Calculated properties

1. B20 NiSi, -1% biaxial strain in the (001) plane: HSE06 hybrid DFT (remark: without LO-TO splitting) highest optical phonon frequency at Γ 387 cm-1 [expt.: NiSi (Pnma): highest zone-centre phonon = 398 cm⁻¹ (film, Raman scattering at room temperature)]
2. ScAgIn$_{2}$ (space group Fm$\bar{3}$m): r2SCAN meta-GGA lowest optical phonon frequency at Γ (imaginary shown as negative) 82.21 cm-1